{"compound": "sulvanite-type copper tantalum selenide", "system": "uniaxial strain ∥ [111]: +0.8%", "method": "r2SCAN", "lattice parameter a [angstrom]": 5.674, "theoretical density [g/cc]": 6.250, "mean NN distance [angstrom]": 2.445, "minimum first-shell distance around Se [angstrom]": 2.442, "maximum distance from Se to its first-shell neighbors [angstrom]": 2.457, "mean transverse strain ε_trans [%]": -0.207, "experimental value": "unstrained Cu3TaSe4 (P-43m): a = 5.654 Å (powder)"}